Computed values

γ-Cu3Sn (Fm-3m)
functional: LDA
volume: 13.4 Å³ per atom
expt.: Cu3Sn (Cmcm): volume = 14.29 Å³/atom (293 K, diffraction)

C₁₀H₁₂N₂ (Cc), at p = 0.5 GPa
functional: evGW@r2SCAN
calculated smallest direct gap: 5.656 eV

CaNbVO₆ (Cm), shear strain of +4.5% between the [010] and [100] directions
functional: r2SCAN+rVV10
onset of strong absorption (10 per μm): 3.065 eV
reflectance at 589 nm: 17.15 %
refractive index at 589 nm: 2.413
extinction coefficient at 589 nm: 0.000
refractive index at 193 nm: 2.045
extinction coefficient at 193 nm: 1.260

ZnNbVO₆ (Cm), uniaxial strain ε = -1% along [100]
functional: PBEsol
hole mass (harmonic mean over directions): 1.471 m_e
energy relative to the unstrained cell: 0.535 meV/atom
uniaxial stress, positive in tension: -1.286 GPa

scheelite-type LuVO₄ (I4₁/a), shear strain of +1.5% between the [001] and [100] directions
functional: PET-OMat-S (machine-learned potential)
energy relative to the unstrained cell: 0.439 meV/atom
shear stress: 0.812 GPa

Ba₃Ti₂O₇ (Imm2), biaxially strained by -3% in the (010) plane
functional: SG4
calculated smallest direct gap: 1.995 eV

C₁₈H₁₀S₄ (P1̄), at p = 2 GPa
functional: PET-OMAD-S+D3(BJ) (machine-learned potential)
volume: 10.1 Å³ per atom

BaSrNi₆ (R3̄m)
functional: PET-OMat-S (machine-learned potential)
volume: 18.9 Å³ per atom

Tl₂Te₅ (C2/m)
functional: HSE06
remark: doubtful: it includes the strain energy of another functional's geometry
energy of formation: -0.15 eV per atom

Be₂CuGaTe₄ (I4̄2m)
functional: r2SCAN
elastic Debye temperature: 281.5 K

Mo₂TiS₂Se₄ (P3̄m1), constrained to the Hf₂TiS₂Se₄ lattice
functional: r2SCAN+rVV10
mean distance to the nearest neighbour: 2.562 Å
mean distance from the Mo site to its 6 nearest neighbours: 2.600 Å

Co₅Pd₄Ni (P3m1), uniaxial strain ε = -2% along [11̄00]
functional: PET-OMat-S (machine-learned potential)
volume: 12.8 Å³ per atom